Calculated properties

Compound, Space group, Case, Functional, Remark, Result, lab value
cubic CdCa, Fd-3m, -, MVS, -, density of states within about 0.2 eV of the Fermi level 0.128 states/eV per atom, -
tetragonal AgRbC2, P4/mmm, -, SOGGA11, doubtful: it relaxed to a cell whose proportions differ from the given one's by over 8%, volume 34 Å³/atom, -
defect chalcopyrite manganese gallium selenide, -, ↑↓↑↓ spin order, HSE06, -, magnetic moment 0.0 μB/atom, -
TaMo2Si3C6, P3m1, -, HSE06, doubtful: it includes the strain energy of another functional's geometry, formation energy 0.1 eV/atom, -
monoclinic Bi6Y5La, C2/m, uniaxial [100] strain of -1.6%, r²SCAN, -, calculated band gap 0.0 eV, -
tetragonal Lu3O4At, P4/mmm, -, LC-ωPBE, -, calculated band gap 8.0 eV, -
KHTeO3, P-1, -, r²SCAN, -, hole mass (harmonic mean over directions) 2.882 m_e, -
rhombohedral Sn2PSe2, R-3m, uniaxial [11-20] strain of +1.6%, r²SCAN+D3(BJ), -, volume 24 Å³/atom, -
C4H5BrClN3, P-1, -, TASK, doubtful, electron effective mass 5.82 m_e, -
monoclinic GaZnLiRh, Pm, uniaxial [001] strain of +2.25%, r²SCAN, doubtful: the cell may not be fully relaxed, longest distance from Rh to its first shell of neighbours 3.273 Å, -
tetragonal ordered Rb0.5K0.5P3, I422, -, HSE06, -, lattice constant a 7.785 Å; lattice constant c 8.900 Å; density 1.911 g/cm³; mean distance to the nearest neighbour 2.360 Å, -
tetragonal magnesium boron nitride (Mg3BN3), P4/mmm, uniaxial [001] strain of +0.5%, HSE12s, -, calculated band gap 1.4 eV, -
tetragonal yttrium niobate, -, at 6 GPa, TM, -, calculated band gap 4.0 eV, "YNbO4 (C2/c) at ambient pressure: band gap 4.1 eV (powder, absorption edge and luminescence excitation)"
anatase titania, -, uniaxial [100] strain of -1%, revM06, -, calculated smallest direct gap 6.162 eV; median energy of the optical transitions 9.985 eV, "unstrained TiO2 (anatase, I41/amd): smallest direct gap 3.5 eV"
orthorhombic VMo3, Cmcm, -, PET-OMat-S (machine-learned potential), -, formation energy -0.1 eV/atom, -
orthorhombic Ni6Fe5Mn, Cmmm, -, r²SCAN, -, lowest optical phonon at the zone centre (negative if imaginary) 125.1 cm⁻¹, -